Computed values

PBE gives Na2Mn2PAs (P4mm) (spins ferromagnetic) a calculated band gap of 0.0 eV. PET-OMAD-S+D3(BJ) (machine-learned potential) predicts that beta-GaS (+4.5% biaxial strain in the (0001) plane, other dimensions held) has an energy relative to the unstrained cell of 35.02 meV/atom and a mean in-plane stress, positive in tension of 5.517 GPa. HSE06+D3(BJ) gives rhombohedral ordered AlP₀.₅Sb₀.₅ (No. 160) a calculated band gap of 1.0 eV. GLLB-SC gives tetragonal NbAlO₄ (No. 115) (at 10 GPa) a calculated smallest direct gap of 4.375 eV. PBEsol predicts that MgCd3Zn4O8 (P3m1) (+2% biaxial strain in the (0001) plane) has a volume of 14 Å³/atom. PBEsol gives rhombohedral ordered Sc₀.₅In₀.₅N (No. 166) a lowest optical phonon at the zone centre (negative if imaginary) of 133.3 cm⁻¹ and a mean electronic relative permittivity of 9.093. PBE predicts that orthorhombic Al₂PCl (No. 31) has a static permittivity of 11. HSE06@PBE gives orthorhombic NaOH (at 6 GPa) a calculated smallest direct gap of 5.614 eV. PBEsol predicts that ScInSe3 (I-4m2) (+3% biaxial strain in the (001) plane, other dimensions held) (remark: doubtful: the gap is so narrow that the bands may be crossed or inverted) has a calculated band gap of 0.1 eV. PET-OMat-S (machine-learned potential) predicts that tetragonal ordered K₀.₅Rb₀.₅SnI₃ (No. 123) has a lowest optical phonon at the zone centre (negative if imaginary) of -44.82 cm⁻¹. PBEsol gives orthorhombic Ta₂O₅ (No. 65) (-3.6% biaxial strain in the (001) plane, other dimensions held) an energy relative to the unstrained cell of 77.34 meV/atom and a mean in-plane stress, positive in tension of -26.95 GPa. SCAN gives hcp Mg (P63/mmc) (at 2 GPa) a volume of 21 Å³/atom. Measurements on Mg (P63/mmc) at ambient pressure find a volume of 23.79 Å³/atom (diffraction). PBE predicts that rhombohedral ZnCu (No. 166) (+0.75% biaxial strain in the (0001) plane) has a volume of 13 Å³/atom. Experimentally, unstrained ZnCu (Pm-3m) has a volume of 12.77 Å³/atom (diffraction). GLLB-SC gives rhombohedral ordered Ge₁.₅Si₁.₅N₄ (No. 166) a calculated smallest direct gap of 3.304 eV. PET-OMat-S (machine-learned potential) predicts that monoclinic IrSTe (No. 8) has a volume of 21 Å³/atom. PBEsol predicts that ZnAl2ZrN4 (Pm) (at 3 GPa) has a lattice constant a of 5.274 Å, a lattice constant b of 3.262 Å, a lattice constant c of 5.462 Å, a density of 4.712 g/cm³, a mean distance to the nearest neighbour of 1.914 Å and a shortest distance from Zn to its first shell of neighbours of 1.996 Å.